DFT results

## beryllium silicon nitride (#187)
r2SCAN results
length of lattice vector a: 2.907 Å
c: 5.199 Å
density: 2.842 g/cm³
mean nearest-neighbor separation: 1.678 Å
experiment: BeSiN2 (wurtzite, P63mc): density = 3.24 g/cm³ (calculated from lattice parameters, X-ray)

## Hg₂AsCl (#160)
PBE results
length of lattice vector a: 4.545 Å
c: 21.68 Å
density: 6.569 g/cm³
mean nearest-neighbor separation: 2.669 Å

## Li₂ClBr (#156), +1% equibiaxial strain in (0001)
PBEsol results
length of lattice vector a: 4.049 Å
c: 6.330 Å
density: 2.388 g/cm³
mean nearest-neighbor separation: 2.396 Å
minimum first-shell distance around Cl: 2.344 Å
longest Cl–neighbour distance in the first coordination sphere: 2.413 Å

## Ge3Sc2Se3Te3 (C2/m), +0.8% uniaxial strain along [001]
PBE results
length of lattice vector a: 12.74 Å
length of lattice vector b: 5.782 Å
c: 8.208 Å
density: 5.315 g/cm³
mean nearest-neighbor separation: 2.790 Å
minimum first-shell distance around Sc: 2.724 Å

## WMo₃Te₈ (#44), -0.8% equibiaxial strain in (010)
rVV10 results
length of lattice vector a: 3.570 Å
length of lattice vector b: 28.59 Å
c: 6.183 Å
density: 7.854 g/cm³
mean nearest-neighbor separation: 2.760 Å
minimum first-shell distance around W: 2.760 Å

## Pb₂SSe (#129), -0.75% equibiaxial strain in (001)
r2SCAN results
length of lattice vector a: 4.266 Å
c: 12.19 Å
density: 7.864 g/cm³
mean nearest-neighbor separation: 2.988 Å
minimum first-shell distance around S: 2.959 Å
longest S–neighbour distance in the first coordination sphere: 3.019 Å

## TaNbSSe₃ (#156)
PBE+D3(BJ) results
length of lattice vector a: 3.392 Å
c: 24.32 Å
density: 7.438 g/cm³
mean nearest-neighbor separation: 2.550 Å
minimum first-shell distance around S: 2.469 Å
longest S–neighbour distance in the first coordination sphere: 2.471 Å

## Co3NiSi8 (Pm-3m)
PBEsol results
length of lattice vector a: 5.323 Å
density: 5.067 g/cm³
mean nearest-neighbor separation: 2.301 Å

## BaSrTa2O6 (Amm2), +2.4% uniaxial strain along [100]
PBE results
length of lattice vector a: 7.971 Å
length of lattice vector b: 3.190 Å
c: 10.85 Å
density: 8.222 g/cm³
mean nearest-neighbor separation: 2.198 Å
minimum first-shell distance around O: 2.051 Å

## Ba₃SrZr₂O₈ (#38)
r2SCAN results
length of lattice vector a: 5.911 Å
length of lattice vector b: 5.910 Å
c: 13.30 Å
density: 5.790 g/cm³
mean nearest-neighbor separation: 2.235 Å
minimum first-shell distance around Ba: 2.552 Å

## In₄AlGaN₃P₃ (#156)
LDA results
length of lattice vector a: 3.684 Å
c: 36.66 Å
density: 5.324 g/cm³
mean nearest-neighbor separation: 2.157 Å

## ScGe₂InTe₅ (#156), +1% equibiaxial strain in (0001)
rVV10 results
length of lattice vector a: 4.321 Å
c: 17.06 Å
density: 5.676 g/cm³
mean nearest-neighbor separation: 2.958 Å
minimum first-shell distance around Ge: 2.977 Å
longest Ge–neighbour distance in the first coordination sphere: 3.150 Å

## NiCu₂Zn (#123), +3% axial strain in the [001] direction
PBE results
length of lattice vector a: 3.565 Å
c: 3.818 Å
density: 8.598 g/cm³
mean nearest-neighbor separation: 2.521 Å
minimum first-shell distance around Ni: 2.521 Å
longest Ni–neighbour distance in the first coordination sphere: 2.611 Å
experiment: unstrained NiCu2Zn (P4/mmm): a = 3.635, c = 3.635 Å

## Ag₂In (#25), +1.2% equibiaxial strain in (100)
PBE results
length of lattice vector a: 3.095 Å
length of lattice vector b: 4.867 Å
c: 16.30 Å
density: 8.938 g/cm³
mean nearest-neighbor separation: 2.967 Å
minimum first-shell distance around In: 2.957 Å

## β-silicon nitride, +0.75% axial strain in the [0001] direction
PBEsol results
length of lattice vector a: 7.616 Å
c: 2.933 Å
density: 3.162 g/cm³
mean nearest-neighbor separation: 1.737 Å
minimum first-shell distance around Si: 1.734 Å
longest Si–neighbour distance in the first coordination sphere: 1.746 Å
experiment: unstrained Si3N4 (hexagonal, P63/m): a = 7.608, c = 2.911 Å (298 K, hexagonal form with the shorter c axis); unstrained Si3N4 (β, P63/m): density = 3.1 g/cm³ (ceramic, hot-pressed)

## nickel phosphorus triselenide (#146), -1.5% equibiaxial strain in (0001)
r2SCAN+rVV10 results
length of lattice vector a: 6.048 Å
c: 19.85 Å
density: 5.175 g/cm³
mean nearest-neighbor separation: 2.260 Å
minimum first-shell distance around Ni: 2.534 Å
longest Ni–neighbour distance in the first coordination sphere: 2.535 Å

## Ca2SbVO6 (I4/m)
PBE results
length of lattice vector a: 5.511 Å
c: 7.951 Å
density: 4.797 g/cm³
mean nearest-neighbor separation: 2.082 Å

## CdIn (Cmmm)
PBE results
length of lattice vector a: 4.469 Å
length of lattice vector b: 14.17 Å
c: 4.807 Å
density: 7.435 g/cm³
mean nearest-neighbor separation: 3.230 Å
shortest In nearest-neighbor distance: 3.234 Å

## BaPbHf2O6 (P4/mmm)
PBEsol results
length of lattice vector a: 4.139 Å
c: 8.274 Å
density: 9.343 g/cm³
mean nearest-neighbor separation: 2.236 Å
minimum first-shell distance around Pb: 2.922 Å
longest Pb–neighbour distance in the first coordination sphere: 2.927 Å

## InGaAlAs₃ (#8), Cm-ordered, unlike-pair fraction 71%
LDA results
length of lattice vector a: 13.49 Å
length of lattice vector b: 4.072 Å
c: 5.763 Å
density: 5.059 g/cm³
mean nearest-neighbor separation: 2.459 Å

## delafossite AgTaN2 (R-3m)
r2SCAN results
length of lattice vector a: 3.142 Å
c: 18.90 Å
density: 9.764 g/cm³
mean nearest-neighbor separation: 2.098 Å
minimum first-shell distance around Ag: 2.098 Å
longest Ag–neighbour distance in the first coordination sphere: 2.098 Å
experiment: a = 3.141, c = 18.81 Å (powder)

## Ti3Pt3Ge2Si (I-4m2), +4.5% biaxial strain in the (001) plane
PBE results
length of lattice vector a: 4.401 Å
c: 17.01 Å
density: 9.099 g/cm³
mean nearest-neighbor separation: 2.608 Å
minimum first-shell distance around Ti: 2.590 Å
longest Ti–neighbour distance in the first coordination sphere: 2.632 Å

## PdCu₅Sn₂ (#6), +0.5% axial strain in the [100] direction
r2SCAN results
length of lattice vector a: 4.797 Å
length of lattice vector b: 4.380 Å
c: 5.495 Å
density: 9.514 g/cm³
mean nearest-neighbor separation: 2.631 Å
minimum first-shell distance around Cu: 2.575 Å

## NaYBi (#139)
PBE results
length of lattice vector a: 4.489 Å
c: 17.61 Å
density: 6.006 g/cm³
mean nearest-neighbor separation: 3.160 Å
minimum first-shell distance around Bi: 3.154 Å
longest Bi–neighbour distance in the first coordination sphere: 3.412 Å

## Y2O2Se (I4/mmm), at 6 GPa
PBEsol results
length of lattice vector a: 3.725 Å
c: 11.65 Å
density: 5.933 g/cm³
mean nearest-neighbor separation: 2.378 Å
minimum first-shell distance around Se: 3.183 Å
longest Se–neighbour distance in the first coordination sphere: 4.039 Å

## In3GaO6 (R3), +1.2% uniaxial strain along [0001]
PBE results
length of lattice vector a: 5.426 Å
c: 14.58 Å
density: 6.837 g/cm³
mean nearest-neighbor separation: 2.077 Å
minimum first-shell distance around O: 1.996 Å
longest O–neighbour distance in the first coordination sphere: 2.312 Å

## Ag₂TaNbO₆ (#146), +3% equibiaxial strain in (0001)
PBEsol results
length of lattice vector a: 5.643 Å
c: 13.39 Å
density: 7.899 g/cm³
mean nearest-neighbor separation: 2.030 Å
minimum first-shell distance around Ag: 2.469 Å
longest Ag–neighbour distance in the first coordination sphere: 2.481 Å

## delta′-dititanium nitride (#141), -1.5% equibiaxial strain in (001)
PBEsol results
length of lattice vector a: 4.044 Å
c: 8.851 Å
density: 5.035 g/cm³
mean nearest-neighbor separation: 2.029 Å
minimum first-shell distance around N: 2.029 Å
longest N–neighbour distance in the first coordination sphere: 2.041 Å
experiment: unstrained Ti2N (P42/mnm): density = 4.91 g/cm³ (X-ray density); unstrained Ti2N (tetragonal ordered, I41/amd): a = 4.226, c = 8.452 Å (annealed at 800 K)

## Sr₂RuSnO₆ (#87), -1.6% axial strain in the [001] direction
PBE results
length of lattice vector a: 5.706 Å
c: 8.064 Å
density: 6.212 g/cm³
mean nearest-neighbor separation: 2.125 Å
minimum first-shell distance around Ru: 1.955 Å
longest Ru–neighbour distance in the first coordination sphere: 2.047 Å

## W₂S₃Te (#31)
PBE+D3(BJ) results
length of lattice vector a: 3.239 Å
length of lattice vector b: 5.571 Å
c: 12.76 Å
density: 8.529 g/cm³
mean nearest-neighbor separation: 2.458 Å

## LaLuAl₂O₆ (#164), +0.75% equibiaxial strain in (112̄0)
r2SCAN results
length of lattice vector a: 3.552 Å
c: 11.49 Å
density: 6.188 g/cm³
mean nearest-neighbor separation: 1.941 Å
minimum first-shell distance around Al: 1.783 Å
longest Al–neighbour distance in the first coordination sphere: 1.804 Å

## nickel phosphorus trisulfide (#12), +0.5% axial strain in the [100] direction
PBE+D3(BJ) results
length of lattice vector a: 5.777 Å
length of lattice vector b: 9.948 Å
c: 6.447 Å
density: 3.488 g/cm³
mean nearest-neighbor separation: 2.113 Å
minimum first-shell distance around S: 2.039 Å
experiment: NiPS3 (C2/m): a = 5.81 Å (on the paper's own axes)